At the hybrid DFT (HSE06) level, As substituting for P in Mg2PN3 (Cmc21) (25% As) shows a calculated widest band gap in the vicinity of the Fermi level of 4.783 eV and a calculated highest occupied to lowest unoccupied eigenvalue gap of 4.783 eV. As measured, undoped Mg2PN3 (Cmc21) has a band gap of 5.0 eV (powder, diffuse reflectance).